Simulation summary

Q: What does PBEsol give for La$_2$TiInO$_6$ in R$\bar{3}$?
A: The volume per atom is 13 Å³ per atom.

Task: estimate the PBEsol result for cubic BaSnO$_3$.
Answer: volume per atom 14 Å³ per atom
In experiments on it, the volume is 13.87 Å³/atom (diffraction).

Task: estimate the SevenNet-0 (machine-learned potential) result for CuAl2-type FeGe$_2$ (+2.4% (110) biaxial strain, out-of-plane dimension fixed).
Answer: strain-induced change in total energy 9.734 meV atom⁻¹ and average in-plane stress (tensile positive) 3.978 GPa

Q: What does r2SCAN give for Pd$_2$CuIn in P4/mmm?
A: The lattice parameter a is 4.056 Å, the c is 3.707 Å, the ρ is 10.65 g/cm^3 and the average nearest-neighbour interatomic distance is 2.747 Å.

Q: What does vdW-DF3-opt1 give for L12 Pd3Sn in Pm-3m (+1% biaxial strain in the (110) plane)?
A: The volume per atom is 16 Å³ per atom.
In the lab, unstrained Pd3Sn (Pm-3m) shows a volume of 15.61 Å³/atom (diffraction).

Task: estimate the PBEsol result for Zr$_4$Ti$_3$VAs$_4$ in C2/m.
Answer: bulk modulus B$_0$ 154 GPa

Task: estimate the PBEsol+DMFT result for TaRuAu in I4mm.
Answer: maximum dynamically screened moment of a d shell in the paramagnetic state 0.093 Bohr magnetons, largest unscreened (instantaneous) d-shell local moment 1.487 Bohr magnetons and mass enhancement m*/m 1.142

Task: estimate the r2SCAN result for VTa$_2$Nb$_2$ in C2/m.
Answer: DOS near E$_F$ (about ±0.2 eV) 1.433 states/eV per atom

Task: estimate the r2SCAN result for Mn$_3$ZnC in Pm$\bar{3}$m.
Answer: lattice parameter a 3.967 Å, ρ 6.444 g/cm^3, average nearest-neighbour interatomic distance 2.148 Å, minimum first-shell distance around C 1.983 Å and longest C–neighbour distance in the first coordination sphere 1.983 Å
In the lab, it shows a = 3.93 Å (perovskite).

Task: estimate the SCAN result for MgPb$_2$SnS$_4$ in P2/m.
Answer: enthalpy of formation -0.8 eV atom⁻¹

Task: estimate the PBEsol result for ordered In$_{2.5}$Ga$_{0.5}$S$_4$ in I$\bar{4}$ (uniaxial strain ∥ [110]: +2%, transverse dimensions constant).
Answer: calculated electronic band gap 0.0 eV

Task: estimate the rev-vdW-DF2 result for half-Heusler TiPdGe.
Answer: volume per atom 18 Å³ per atom
In the lab, TiPdGe (P-62m) shows a volume of 15.52 Å³/atom (293 K, diffraction).

Task: estimate the PBEsol result for Al$_4$PAs$_2$Sb in I$\bar{4}$2m.
Answer: bulk modulus B$_0$ 70 GPa

Task: estimate the PBEsol result for PbB$_2$SiO$_6$ in R$\bar{3}$ (remark: without LO-TO splitting).
Answer: highest-frequency Γ mode without LO–TO splitting 1240 cm⁻¹

Q: What does HSE06 give for Ba$_4$PtP in P2/m (+1% (010) biaxial strain, out-of-plane dimension fixed)?
A: The DOS near E$_F$ (about ±0.2 eV) is 0.530 states/eV per atom.

Task: estimate the r2SCAN result for titanite-type CaGe2O5 in C2/c (-3% uniaxial strain along [010]).
Answer: longest Ge–neighbour distance in the first coordination sphere 1.946 Å and average Poisson strain 0.920 %

Q: What does PET-OMAD-S (machine-learned potential) give for In4P2AsSb in P-4m2 (remark: without LO-TO splitting)?
A: The highest-frequency Γ mode without LO–TO splitting is 301 cm⁻¹.

Task: estimate the r²SCAN+SOC result for GePb$_{10}$C in P3m1.
Answer: enthalpy of formation 0.5 eV atom⁻¹

Q: What does PBEsol give for PdRh$_2$Pt in I$\bar{4}$m2?
A: The bulk modulus B$_0$ is 271 GPa.

Q: What does r²SCAN+D3(BJ)-ATM give for orthorhombic BeSiN$_2$ (at a pressure of 5 GPa)?
A: The direction-averaged optical dielectric constant is 4.258 and the orientationally averaged refractive index in the long-wavelength limit is 2.063.

Q: What does MACE-MPA-0 (machine-learned potential) give for Hf$_3$NiIr$_2$Cu$_3$Al$_3$ in Imm2?
A: The transverse wave speed c$_T$ in a polycrystalline solid is 1.759 km/s and the Debye temperature derived from elastic moduli is 239.8 K.

Q: What does HSE06 give for NbPtAl$_2$ in P4/mmm (uniaxial strain ∥ [001]: +1.5%, transverse dimensions constant)?
A: The calculated electronic band gap is 0.0 eV.

Q: What does PBEsol give for villiaumite (NaF)?
A: The volume per atom is 12 Å³ per atom.
When it is measured, the volume is 12.49 Å³/atom (341 K, diffraction).

Task: estimate the LDA result for PdPtS$_2$ in I4$_1$22.
Answer: bulk modulus B$_0$ 140 GPa

Q: What does LDA give for BaYAgS$_3$ in Cmcm?
A: The calculated electronic band gap is 1.4 eV.

Task: estimate the r²SCAN+SOC result for CsCdTlCl$_6$ in P312.
Answer: volume per atom 35 Å³ per atom

Q: What does HSE12 give for SrGa$_2$S$_2$Se$_2$ in Cccm?
A: The minimum optical phonon frequency ω$_{min}$ at the Γ point (imaginary modes negative) is 52.64 cm⁻¹.

Task: estimate the r2SCAN result for Tl$_3$In$_2$Cl$_2$Br$_3$ in Cm (+2.4% (001) biaxial strain, out-of-plane dimension fixed).
Answer: minimum optical phonon frequency ω$_{min}$ at the Γ point (imaginary modes negative) 18.84 cm⁻¹

Task: estimate the LAK result for PtCu in Pm$\bar{3}$m.
Answer: DOS near E$_F$ (about ±0.2 eV) 1.225 states/eV per atom and average v$_F$ 2.998 10⁵ m/s

Q: What does PBEsol give for CdPb$_3$S$_2$Se$_2$ in Pmm2 (constrained to the MgPb$_3$S$_2$Se$_2$ lattice) (remark: without LO-TO splitting)?
A: The highest-frequency Γ mode without LO–TO splitting is 202 cm⁻¹.

Q: What does r²SCAN+rVV10 give for Cu$_2$CdSiO$_3$Se in Cm?
A: The DOS near E$_F$ (about ±0.2 eV) is 0.132 states/eV per atom.

Task: estimate the r2SCAN result for MgAl$_2$O$_4$ spinel in Fd$\bar{3}$m (under uniaxial strain of +0.8% in the [110] direction).
Answer: strain-induced change in total energy 0.477 meV atom⁻¹ and stress along the uniaxial loading direction (positive for tension) 2.256 GPa